Calculations on FeCo3Ni3 (P63/m) with EAM (force field) yield a min. optical phonon freq. at Γ (imag. as negative) of 127.7 cm⁻¹. Calculations on tetragonal CsFe2P2 (I4/mmm, no. 139) with PBEsol yield a V/N of 19.7 Å³/atom. With PBEsol, we obtain for a (11-20) film of Y2PtTe (about 10 Å thick (on the ordered crystal's own axes), with Sn for the outermost Pt) an average nearest-neighbor distance ⟨dNN⟩ of 2.850 angstrom, a geometric thickness (center to center of the outermost atoms) of 8.882 angstrom and a substituent–host NN distance in the slab of 3.050 angstrom. Calculations on monoclinic Ca3Cu7Ga2 (C2/m, no. 12) with r²SCAN+rVV10 yield a density of states within about 0.4 eV of the Fermi energy of 0.444 states/eV per atom. With PBEsol, we obtain for monoclinic La3Y3P2As4 (C2, no. 5) a V/N of 25.5 Å³/atom. Calculations on a neutral O interstitial in orthorhombic Ta2W3Mo3 (Pmm2, no. 25) (32-atom cell) with PBEsol yield a density of states within about 0.4 eV of the Fermi energy of 0.489 states/eV per atom. With PBEsol+DMFT, we obtain for CaF2-type NiSi2 a largest screened d-shell local moment in the paramagnetic phase of 0.055 μ_B and an instantaneous d-shell moment (maximum over sites) of 0.975 μ_B. With r2SCAN, we obtain for triclinic Ag2Mo2O7 a calculated largest spacing between adjacent energy levels near the Fermi level of 1.739 eV and a calculated occupied-unoccupied gap of 1.739 eV. As measured, Ag2Mo2O7 (P-1) has a band gap of 2.63 eV (diffuse reflectance).